Simulation summary

LiTmSe2 (R-3m) / HSE / largest spin moment on one atom 1.960 μB
tetragonal Al1 Zn2 Zr5 (No. 139) / r²SCAN / bulk modulus 104 GPa
RuO4 (C2/c), -1% biaxial strain in the (001) plane / r2SCAN+D3(BJ) / volume 14.3 Å³/atom
hexagonal Hf1 S1 Se1 (No. 186), uniaxial strain ∥ [1-100]: +0.75% / GW (G0W0 from r2SCAN) / calculated band gap 1.75 eV
NiAgBr6 (C2/m) / HSE06+D3(BJ) (remark: doubtful: it includes the strain energy of another functional's geometry) / formation energy -0.35 eV/atom
tetragonal Ir4 Mg3 Nb1 (No. 141) / GGA-PBEsol / density of states within about 0.4 eV of the Fermi level 0.301 states/eV per atom / energy relative to the P4/mmm order 7.928 meV/atom
monoclinic C28H16N2 (No. 15), under 3 GPa pressure / HSE06+D3(BJ) / volume 8.6 Å³/atom [measured: C28H16N2 (C2/c) at ambient pressure: volume 10.38 Å³/atom (190 K, diffraction)]
triclinic C7H9NO2S (No. 1), -0.75% biaxial strain parallel to (100) / r2SCAN+D3(BJ) (remark: doubtful) / electron effective mass 2.50 m_e
orthorhombic Ni5 V1 (No. 65), uniaxial strain ∥ [001]: +3% / r²SCAN / longest distance from Ni to its first shell of neighbours 2.524 Å / mean transverse strain -1.050 %
tetragonal As1 Au2 La1 Sb1 (No. 129) / HSE / calculated band gap 0.00 eV
trigonal Hf1 P2 Sb2 Zr3 (No. 156), -1% biaxial strain parallel to (10-10) / HSE / calculated band gap 0.00 eV
rhombohedral Co1 Fe1 Ni3 (No. 160), under 4 GPa pressure / r²SCAN / change in volume -1.817 %
NaLiRaSnSe4 (I-4), -2.4% biaxial strain in the (001) plane / mTASK / onset of strong absorption (10 per μm) 3.827 eV / reflectance at 589 nm 12.59 % / refractive index at 589 nm 2.100 / extinction coefficient at 589 nm 0.000 / refractive index at 193 nm 2.541 / extinction coefficient at 193 nm 0.957
tetragonal Co6 In1 Ni1 (No. 123) / r²SCAN / magnetic moment 1.44 μB/atom
monoclinic As3 Fe2 Pt2 Sb1 Zr4 (No. 5) / r²SCAN / electron effective mass 0.50 m_e
MoInO4 (Cmmm) / MACE-MPA-0 (machine-learned potential) / shear modulus (Hill average) 70.01 GPa / Young's modulus (Hill average) 185.4 GPa / Poisson's ratio (Hill average) 0.324 / longitudinal speed of sound in a polycrystal 6.696 km/s / transverse speed of sound in a polycrystal 3.413 km/s / elastic Debye temperature 488.6 K
cubic F6 Pb1 Rb1 Rh1 (No. 216), under 2 GPa pressure / r²SCAN / volume 14.2 Å³/atom
monoclinic As6 B1 In5 (No. 6), +2% biaxial strain parallel to (001) / TASK / median energy of the optical transitions 3.900 eV
rhombohedral S1 Sb4 Se3 Te2 (No. 160), -3% biaxial strain parallel to (0001) / HSE06+D3 / lattice constant a 3.945 Å / lattice constant c 60.83 Å / density 6.146 g/cm³ / mean distance to the nearest neighbour 2.819 Å / shortest distance from Se to its first shell of neighbours 2.756 Å / longest distance from Se to its first shell of neighbours 2.968 Å
CuTaVO6 (P-1), P-1 order with 67% unlike pairs / PET-OMat-S (machine-learned potential) (remark: not the ground state) / volume 12.1 Å³/atom
Pt3Ni4Cu (I4/mmm) / r²SCAN (remark: doubtful) / bulk modulus 222 GPa
orthorhombic carbon dioxide (CO2) (No. 60) / rVV10 / calculated band gap 6.20 eV
triclinic C14H12N2O4 (No. 2) / r2SCAN+rVV10 (remark: doubtful: the cell may not be fully relaxed) / electron effective mass 2.85 m_e
La6O6SeS2 (P-31m) / MACE-MPA-0 (machine-learned potential) / elastic constant C44 53.68 GPa / Poisson's ratio (Hill average) 0.294 / longitudinal speed of sound in a polycrystal 5.135 km/s / transverse speed of sound in a polycrystal 2.771 km/s / elastic Debye temperature 338.0 K